Pb2CGe in R3m | WC (remark: without LO-TO splitting) | top optical phonon: 435 cm-1
Sr2WO5 in Pnma, +2% biaxial strain in the (001) plane | MACE-MPA-0 (machine-learned potential) | energy relative to the unstrained cell: 5.523 meV/atom | mean in-plane stress, positive in tension: 2.921 GPa
sodium hexafluoroarsenate in Fm$\bar{3}$m, lattice parameters set to NaSbF$_{6}$ values | DFT-PBEsol | mean distance to the nearest neighbour: 1.857 Å | mean distance from the As site to its 6 nearest neighbours: 1.774 Å
Sc$_{5}$InN$_{6}$ in C2/m, (001) plane strained biaxially by +0.5% | DFT-PBE | theoretical band gap: 0.65 eV
ZrTi2N3 in Immm, -3% biaxial strain in the (001) plane | DFT-r2SCAN | density of states within about 0.2 eV of the Fermi level: 0.399 states/eV per atom | energy relative to the unstrained cell: 36.17 meV/atom | mean in-plane stress, positive in tension: -19.01 GPa
Y6NiI10 in P-1, +1.5% uniaxial strain along [001] | DFT-PBEsol | lattice constant a: 7.480 Å | lattice constant b: 9.407 Å | lattice constant c: 9.579 Å | density: 5.085 g/cm³ | mean distance to the nearest neighbour: 2.892 Å | shortest distance from Y to its first shell of neighbours: 2.632 Å; vs experiment: Y6NiI10 (P-1): a = 7.57 Å (single crystal, 293 K, single-crystal X-ray diffraction, on the paper's own axes)
Cd$_{2}$HgS$_{3}$ in I$\bar{4}$m2, (001) plane strained biaxially by -2% | Stillinger-Weber (force field) | energy relative to the unstrained cell: 6.895 meV/atom | mean in-plane stress, positive in tension: -2.263 GPa
Hf$_{2}$ZrNb$_{2}$N$_{5}$ in Immm, (001) plane strained biaxially by +0.75% | DFT-PBEsol | theoretical band gap: 0.00 eV
ScSiGeNbO$_{8}$ in I$\bar{4}$m2 | MACE-MPA-0 (machine-learned potential) | volume: 11.3 Å³/atom
cubic strontium titanate in Pm$\bar{3}$m, [001] axis strained uniaxially by +0.5% | PBEsol+U | theoretical smallest direct gap: 2.462 eV; vs experiment: unstrained SrTiO3 (Pm-3m): smallest direct gap = 3.74 eV (photoelectrolysis quantum efficiency)
MnP-type nickel monosilicide in Pnma, (100) plane strained biaxially by +2.4% | DFT-PBE | longest distance from Si to its first shell of neighbours: 2.708 Å | strain normal to the (100) plane: -1.704 %
Sn3Ge3N8 in R-3m, +2.25% biaxial strain in the (0001) plane, other dimensions held | DFT-PBEsol | mean electron mass: 0.09 m_e
Al$_{8}$As$_{7}$Sb in Pm, uniaxial [010] strain of +2.4%, laterally clamped | TPSS | mean electron mass: 0.29 m_e
2H-tungsten diselenide in P6$_{3}$/mmc, (0001) plane strained biaxially by +1.2% | PBE+D3(BJ) | static permittivity: 13.4; vs experiment: unstrained WSe2 (P63/mmc): static permittivity = 16 (in the basal plane)
titanium nitride | DFT (LDA) | energy of formation: -2.19 eV/atom; vs experiment: formation enthalpy = -336.2 kJ/mol (B1, 298 K)
Ir$_{2}$Co$_{3}$ in Immm | DFT-r2SCAN | net moment: 1.24 μB/atom
yttrium orthoaluminate in Imma | DFT (LDA) | mean electron mass: 0.78 m_e
LaFe4C4 in P42/nmc | DFT-PBE | largest spin moment on one atom: 0.400 μB
TaNbO$_{5}$ in Pmc2$_{1}$, -2.25% biaxial strain in (001), no Poisson relaxation | DFT-r2SCAN (remark: doubtful: a control may not isolate what it is meant to, or may not be quite as described) | hole mass (harmonic mean over directions): 4.289 m_e | energy relative to the unstrained cell: 5.989 meV/atom | mean in-plane stress, positive in tension: -2.227 GPa
SnGe$_{7}$ in Pmm2 | DFT (LDA) | lattice constant a: 4.048 Å | lattice constant b: 13.28 Å | lattice constant c: 7.023 Å | density: 5.515 g/cm³ | mean distance to the nearest neighbour: 2.458 Å
TaSbBr, sheet | DFT-PBE | density of states within about 0.2 eV of the Fermi level: 0.599 states/eV per atom
orthorhombic tin selenide in Pnma, [001]–[100] shear strain: +3.6% | DFT (LDA) | lowest optical phonon at the zone centre (negative if imaginary): 29.23 cm⁻¹
Hf$_{5}$TiN$_{6}$ in P2/m | PET-OMat-S (machine-learned potential) | lowest optical phonon at the zone centre (negative if imaginary): 102.9 cm⁻¹
baddeleyite (zirconia), [001] axis strained uniaxially by +1% | DFT-PBE | mean electron mass: 1.55 m_e